At the PBE0-1/3 level, ZnAlPS (R3m) (-1% biaxial strain in the (10-10) plane) shows a calculated E_gap of 4.16 eV.
At the PET-OMAD-S (machine-learned potential) level, β-CsSiH3 shows a mean atomic volume of 19.4 Å³ per atom.
According to HSE06+D3(BJ), YBiO2I2 (P4mm) (under biaxial strain of +2% in the (001) plane) has a calculated minimum direct energy gap of 2.956 eV, an E(ε) − E(0) of 8.231 meV atom⁻¹ and an average of the two in-plane principal stresses (tension taken as positive) of 2.814 GPa.
According to BLYP+D3, Sr2LuBiO6 (Fm-3m) has a mean atomic volume of 15.9 Å³ per atom.
According to PBEsol+SOC, BaMg6In2 (P4/mmm) has a N(E) within ~0.2 eV of EF of 0.432 states/eV per atom.
According to HSE06+D3(BJ), HfSeTe (P3m1) (under biaxial strain of +2% in the (0001) plane) has a calculated minimum direct energy gap of 1.345 eV, an E(ε) − E(0) of 6.938 meV atom⁻¹ and an average of the two in-plane principal stresses (tension taken as positive) of 2.244 GPa.
At the DFT-HSE06 level, wurtzite Si0.5Ge0.5 (P63mc) shows an alloy formation energy referenced to the P63/mmc phases of silicon and germanium of 17.38 meV atom⁻¹.
According to DFT-PBEsol, NbPd2Al (P4/mmm) (remark: without LO-TO splitting) has a highest optical phonon frequency at Γ of 314 cm⁻¹.
According to vdW-DF-cx, Y3AgZn3Si2 (P-62m) has a calculated E_gap of 0.00 eV.
According to DFT-r2SCAN, ordered Ge0.125Si0.875 (P-4m2) (under biaxial strain of +1.5% in the (001) plane) has an E(ε) − E(0) of 4.974 meV atom⁻¹ and an average of the two in-plane principal stresses (tension taken as positive) of 2.584 GPa.
According to PET-OMat-S (machine-learned potential), chalcopyrite ZnSnP2 (I-42d) has a mean atomic volume of 23.2 Å³ per atom.
At the DFT-PBEsol level, Sn3NO4F3 (R3) (remark: doubtful: two programs disagree under PBEsol) shows a mean atomic volume of 17.3 Å³ per atom.
Experiment gives Cu2In (η, P63/mmc) a formation enthalpy of -24 kJ/mol, or -0.0829 eV/atom. At the DFT (LDA) level, Cu2In (Cmcm) shows an E_f of 0.01 eV/atom.
As measured, Ga0.8Al0.2Sb (alloy, F-43m) has a band gap of 0.94 eV (300 K, cast ingot, p-type 8.6e17 to 2.8e18 cm-3, optical). According to DFT (LDA), ordered Ga0.8Al0.2Sb (Imm2) has a calculated minimum direct energy gap of 0.325 eV.
At the DFT-r2SCAN level, ordered Ga0.5Al0.5As0.5Sb0.5 (P3m1) (pressure: 4 GPa) shows an orientation-averaged phonon thermal conductivity at room temperature of 35.22 W/mK, an in-plane (⊥ c) lattice thermal conductivity at room temperature of 38.97 W/mK, a κL along the c axis at room temperature of 27.74 W/mK and an isotropic average of the lattice thermal conductivity tensor at room temperature in the absence of isotopic disorder of 36.06 W/mK.
According to optB88-vdW, ZrTiTe4 (P2/m) (-3% uniaxial strain along [001]) has a calculated E_gap of 0.00 eV.
According to SevenNet-l3i5 (machine-learned potential), HfWRuC (P-6m2) has a bulk modulus B of 258 GPa.
At the DFT-HSE06 level, NiP (Cmcm) (in the MoP lattice) (remark: without LO-TO splitting) shows a highest optical phonon frequency at Γ of 263 cm⁻¹.
At the DFT-PBEsol level, AgPbSeF (P4/nmm) shows a mean atomic volume of 19.6 Å³ per atom.
At the AM05 level, TiSiO4 (I41/a) shows a mean atomic volume of 8.8 Å³ per atom.
At the optB86b-vdW level, Na2PtI6 (R-3) (remark: doubtful: it includes the strain energy of another functional's geometry) shows an E_f of -0.98 eV/atom.
At the PET-OMat-S (machine-learned potential) level, TiVTaS6 (P3m1) (remark: doubtful: it includes the strain energy of another functional's geometry) shows an E_f of -1.04 eV/atom.
According to optB88-vdW, La3FeSb (P4mm) has a mean atomic volume of 28.8 Å³ per atom.
At the MACE-MPA-0 (machine-learned potential) level, ordered Mg0.25Cd0.75Se0.75S0.25 (R3m) shows a G_Hill of 14.44 GPa, a polycrystalline Young's modulus (Hill) of 38.92 GPa, a maximum phonon frequency at Γ (simulation cell) of 284.0 cm⁻¹, a mixing enthalpy with respect to P-43m MgCd3S4 and P-43m MgCd3Se4 of 4.012 meV atom⁻¹, a Poisson's ratio (Voigt–Reuss–Hill average) of 0.348 and a polycrystalline longitudinal elastic wave velocity vl of 3.667 km s⁻¹.
According to DFT-HSE06, ordered In0.5Ga0.5S0.5Te0.25Se0.25 (Pm) has a calculated E_gap of 1.72 eV.
According to DFT-HSE06, LaTiNi2 (Amm2) has a mean atomic volume of 18.0 Å³ per atom.
At the PET-MAD-S 1.6 (machine-learned potential) level, CsRbHfBr4I2 (Cm) shows a mean atomic volume of 38.3 Å³ per atom.
At the DFT-HSE06 level, CsNaS (R-3m) shows a calculated minimum direct energy gap of 2.905 eV.
In experiments on Cd0.25Zn0.75S (alloy, P63mc), the band gap is 3.2 eV (film, optical absorption). According to sX-LDA, ordered Cd0.25Zn0.75S (Pmm2) has a calculated minimum direct energy gap of 2.549 eV.
According to PET-MAD-S 1.6 (machine-learned potential), FrCs2I3Cl6 (C2/m) has an E_f of -1.40 eV/atom.
In the lab, unstrained BaNiO3 (P63/mmc) shows a volume of 13.20 Å³/atom (diffraction). At the rev-vdW-DF2 level, hexagonal perovskite BaNiO3 (under biaxial strain of +3% in the (0001) plane) shows a mean atomic volume of 14.2 Å³ per atom.
At the evGW0@PBEsol level, orthorhombic LaYO3 shows a calculated minimum direct energy gap of 8.042 eV.